First-principles data

We ran r²SCAN, without spin-orbit coupling, averaged at 300 K on ZnP2 (P41212) and found that its avg. mh* is 0.61 m_e. When ZnP2 (P21/c) is measured, the hole mass is 4.27 m_e (along a, exciton reflectivity and transmission spectra).